crystal & space group & functional & remark & result & lab value \\
\hline
Hf$_2$NbSnS$_8$ & P2/m & optB88-vdW & doubtful: it includes the strain energy of another functional's geometry & E$_f$ -1.29 eV atom⁻¹ & - \\
Y2SSe2 & C2/m & r²SCAN & doubtful & conduction-band effective mass 0.43 m0 & - \\
CsRb$_2$IrO$_4$ & I$\bar{4}$m2 & r²SCAN & - & volume per atom 21.0 Å3/atom & - \\
Ag4SnSiS6 & Cm & HSE06 & - & calculated bandgap 0.95 eV & - \\
FePt$_3$ & I4/mmm & r²SCAN & not the ground state & total magnetic moment per atom 0.00 μB/atom & Fe0.25Pt0.75 (alloy, Fm-3m): saturation moment per atom 0.94 μB (4.2 K, magnetization) \\
BiInCl$_6$ & R$\bar{3}$ & WC & - & calculated minimum direct energy gap 2.713 eV & - \\
NbPtIn & P-62m & GGA-PBEsol & - & density of states N(E) averaged over approximately E$_F$ ± 0.2 eV 0.814 states/eV per atom & - \\
LaFCl2 & R3m & HSE06+BSE & doubtful & lowest direct exciton binding energy 1.417 eV; lowest dipole-allowed exciton energy 4.726 eV; refractive index n at 589 nm with electron-hole interaction 1.881 & - \\